Al3AsSe2S in Amm2
functional: r2SCAN+rVV10
calculated E_gap: 2.35 eV

RbK(BrO3)2 in R3m
functional: HSE
calculated E_gap: 5.31 eV

Ho2CF2 in P-3m1
functional: r²SCAN
remark: with a line 94% as strong at 206 cm⁻¹
wavenumber of the strongest IR band: 378 cm^-1

KI3Cl2 in C2
functional: r2SCAN+rVV10
static dielectric constant: 7.7

PbLa3BiO4(SO4)S2 in Cc
functional: r²SCAN
E_f: -2.41 eV per atom

Hg3Te2Cl2 in I2_13
functional: HSE
calculated E_gap: 2.78 eV
experimental value: band gap 2.63 eV (295 K, absorption edge)

Li2MgPb3 in P4/mmm
functional: r²SCAN
calculated E_gap: 0.00 eV

chromous fluoride in P2_1/c
functional: r2SCAN+U
ρ: 3.81 g cm⁻³
signed distance to the hull of all other phases (positive above): 14 meV atom⁻¹
experimental value: density 3.79 g/cm³ (monoclinic)

ErSc3O6 in Ia-3
functional: r²SCAN
atomic volume: 12.5 Å³ per atom

NiSe6I2 in P-1
functional: r2SCAN+rVV10
effective hole mass mh* along the direction of largest mass: 7.08 m_e
splitting between the top two valence bands at the VBM: 0.49 eV
minimum energy separation to the next conduction band for states near the CBM: 0.93 eV
smallest separation ΔE_min to the next band for near-edge hole states: 0.18 eV
average effective mass of the heavier carrier: 1.70 m_e

C14 SrMg2 in P6_3/mmc
functional: r²SCAN
ρ: 2.40 g cm⁻³
signed distance to the hull of all other phases (positive above): -40 meV atom⁻¹
cohesive energy: 1.85 eV per atom
density of states at the Fermi level: 0.67 per eV per atom

sodium yttrium oxide in P6_3/mmc
functional: a calculation of effective masses (r2SCAN on HSE06's structure, without spin-orbit coupling)
splitting between the spin-up and spin-down valence band maxima: 0.00 eV

PdSBrCl in P-1
functional: r2SCAN+rVV10
E_f: -0.42 eV per atom

Cs2Te2S in Cc
functional: a fit to the RPA's screening (on r2SCAN's bands)
range-separation parameter μ: 1.10 Å⁻¹

NiPt3S4 in Cmmm
functional: HSE
calculated minimum direct band gap: 1.39 eV

double perovskite Ba2CoWO6
functional: r2SCAN+U
ρ: 7.59 g cm⁻³
signed distance to the hull of all other phases (positive above): -44 meV atom⁻¹

Li6TeO6 in R-3
functional: r2SCAN+rVV10
atomic volume: 9.4 Å³ per atom
experimental value: volume 9.69 Å³/atom (diffraction)

Cs2HgPdBr6 in I4/mmm
functional: an optimally tuned hybrid (PBE-based)
tuned short-range exact-exchange mixing parameter: 21.3 %
spread of the Wannier function used for tuning: 2.42 Å²

Sr2Cu2Ga in Immm
functional: r²SCAN
net spin moment: 0.00 μB per atom

Hf2NiP in Amm2
functional: phonons alone in PBEsol, at 300 K
electron MFP at 300 K: 3.0 nm

AgTi3S6 in R-3
functional: r2SCAN+rVV10
energy width ΔE of the transparent range above the lowest plasmon resonance: 0.00 eV
width of the photon-energy interval showing hyperbolic behaviour: 0.06 eV
chroma in the L*a*b* color space: 11
L* colour parameter: 65
colour coordinate a*: -5
CIELAB b*: 10

K3Ir4Sb4 in I-43m
functional: r²SCAN
atomic volume: 24.2 Å³ per atom

antifluorite rubidium(I) oxide in Fm-3m
functional: r²SCAN
electronic part of the relative permittivity at the r²SCAN level: 3.25

KPd3BiS2 in R-3m
functional: r²SCAN
atomic volume: 24.5 Å³ per atom